Calculated properties

Li2BeSnSe4 (I-4), at 1 GPa by DFT-r2SCAN -> direction-averaged hole mass mh (harmonic mean) 0.541 m_e
Pt5Cu (P-62m), +5.4% shear strain between [0001] and [1-100] by DFT-r2SCAN -> average nearest-neighbor distance ⟨dNN⟩ 2.730 Å, d_min(Pt–first shell) 2.728 Å, maximum first-shell bond length around platinum 2.864 Å
PtBiS (P213) by DFT-PBEsol -> average volume per atom 20.7 Å³ per atom
ScC3O6H3 (R3m) by SCAN (remark: doubtful: it includes the strain energy of another functional's geometry) -> formation energy from the elements -1.50 eV atom⁻¹
In5AlN3As3 (P3m1) by DFT-PBEsol -> calculated band gap 0.00 eV
CH3F (P21/c) by rVV10 (remark: doubtful) -> direction-averaged hole mass mh (harmonic mean) 2.890 m_e
C8H6S2 (P21/c), +1.5% strain along the [001] axis, no transverse cell relaxation by PET-OMat-S+D3(BJ) (machine-learned potential) -> total energy per atom referenced to zero strain 0.138 meV/atom, uniaxial tensile stress (negative in compression) 0.220 GPa
ordered GeS1.5Te0.5, nanosheet, +1.6% in-plane biaxial strain by SCAN+rVV10 -> electronic DOS in a window of about ±0.2 eV centered on the Fermi energy 0.208 states/eV per atom
PtCu3 (P4/nmm), +2.4% biaxial strain in the (001) plane, other dimensions held by DFT-PBEsol -> electronic DOS in a window of about ±0.2 eV centered on the Fermi energy 0.534 states/eV per atom, mean in-plane stress σ∥ (positive = tensile) 8.739 GPa
UMn2Ge2 (I4/mmm), +2.4% biaxial strain in the (001) plane by DFT-r2SCAN (remark: doubtful) -> average volume per atom 19.3 Å³ per atom [expt.: unstrained UMn2Ge2 (I4/mmm): volume 17.12 Å³/atom (diffraction)]
Sn3SeTe2 (P-3m1), +1% uniaxial strain along [0001], other dimensions held by PET-OMAD-S (machine-learned potential) -> lowest ω_opt(Γ) (< 0 if imaginary) 22.36 cm⁻¹
Mg2Zn3SSe4 (R3m) by DFT-r2SCAN -> direction-averaged hole mass mh (harmonic mean) 0.371 m_e
Fe2PtNi3 (R-3m) by PBEsol+DMFT -> calculated band gap 0.00 eV
CrSeSO8 (Cm) by r2SCAN0 -> magnetic moment per atom 0.18 μB per atom
Mg7CuO8 (R-3m), pressurized to 15 GPa by DFT-r2SCAN -> cell length a 2.897 Å, lattice parameter c 56.74 Å, density 4.368 g/cm3, average nearest-neighbor distance ⟨dNN⟩ 2.043 Å, d_min(O–first shell) 2.025 Å, maximum first-shell bond length around oxygen 2.077 Å
C9H5N (P-1), pressurized to 2 GPa by HSE06+D3(BJ) -> calculated direct band gap 3.882 eV